crystal & space group & case & theory & result & experiment \\
\hline
Ag3Sc7O12 & P-31m & - & HSE06 & calculated band gap with SOC 3.92 eV & - \\
ordered Mg₀.₁₂₅Zn₀.₈₇₅Se & F4̄3m & - & r²SCANh & calculated band gap with SOC 2.43 eV; density ρ 4.99 g/cm³; formation energy with respect to competing phases 9 meV per atom & - \\
Pa₂CuAgN₄ & P6̄m2 & - & HSE06 & calculated band gap with SOC 2.53 eV; formation energy with respect to competing phases 113 meV per atom & - \\
Mo₅Ni₃Si₆N₁₂F₁₂ & Pm & - & HSE06 & calculated band gap with SOC 1.88 eV & - \\
Sr3PbHf4Ge4O20 & P-1 & - & HSE06 & calculated band gap with SOC 4.80 eV & - \\
Au4InGa3O8 & P63/mmc & - & HSE06 & calculated band gap with SOC 0.83 eV & - \\
Rb2Tl2HgMn5Te8 & Pccm & - & HSE06 & calculated band gap with SOC 1.60 eV & - \\
ordered PbZr₀.₇₅Ti₀.₂₅O₃ & Pm & - & HSE06 & calculated band gap with SOC 3.65 eV; density ρ 7.88 g/cm³ & - \\
SnIn₂MgO₆ & R3 & temperature: 300, bands: hse06, carriers: electrons, doping: 19 & derived from HSE06 and from r²SCAN's bands fitted to HSE06's (with spin-orbit coupling) & calculated band gap with SOC 3.48 eV & - \\
NaAu3Ga4S8 & P1 & - & r²SCANh & calculated band gap with SOC 2.47 eV; density ρ 5.22 g/cm³; formation energy with respect to competing phases 33 meV per atom & - \\
MoO₃ & R3 & temperature: 900, carriers: electrons, doping: 19 & r²SCAN's bands with HSE06's correction to the gap (with spin-orbit coupling) & calculated band gap with SOC 3.36 eV & MoO3 (orthorhombic layer structure, Pbnm, Pnma): band gap 3.05 eV (298 K) \\
AlMgLiNaBTe₅ & C222₁ & - & B3LYP & calculated band gap with SOC 3.06 eV; formation energy with respect to competing phases 105 meV per atom & - \\
Ba₁₆GeO₁₇ & P1 & - & HSE06 & calculated band gap with SOC 2.45 eV & - \\
ordered Ba₀.₂₅Sr₀.₇₅HfGeO₅ & P2 & - & HSE06 & calculated band gap with SOC 5.43 eV & - \\
Ga₅As₅H₅IBr₄ & Cm & - & HSE06 & calculated band gap with SOC 1.68 eV & - \\
V₂Cu₃Ag₃Te₈ & R3m & temperature: 600, carriers: electrons, doping: 19 & r²SCAN's bands with HSE06's correction to the gap (with spin-orbit coupling) & calculated band gap with SOC 1.07 eV & - \\
Ca₄SbBr₅ & I4₁/amd & temperature: 300, bands: hse06, carriers: holes, doping: 19 & derived from HSE06 and from r²SCAN's bands fitted to HSE06's (with spin-orbit coupling) & calculated band gap with SOC 2.58 eV & - \\
AlGa₁₂InN₁₄ & Pmc2₁ & - & derived from HSE06 and from r²SCAN's bands fitted to HSE06's (with spin-orbit coupling) & calculated band gap with SOC 2.96 eV & - \\
ZnGaGeN3 & C2221 & temperature: 300, carriers: electrons, doping: 19 & r²SCAN's bands with HSE06's correction to the gap (with spin-orbit coupling) & calculated band gap with SOC 2.89 eV & ZnGaGeN3 (alloy, P63mc): band gap 3.03 eV (diffuse reflectance) \\